Compound	Symmetry	experimental value	Theory	Volume [Å³/atom]
Cu3PSe3S	Pmn21	-	r2SCAN+rVV10	19
KCd4Tl	Cmmm	-	r2SCAN meta-GGA	28
Mg3B4	P6/mmm	-	r2SCAN meta-GGA	12
LaBi3Fe4O12	R3c	-	r2SCAN+U	12
POBr3	Pnma	volume 29.13 Å³/atom (diffraction)	r2SCAN+D4	29
PbZn(OH)4	C2	-	r2SCAN+rVV10	10
NiPO2F3	Cc	-	r2SCAN+U+rVV10	13
ordered W0.5Mo0.5F3	P21/c	-	r2SCAN+U	14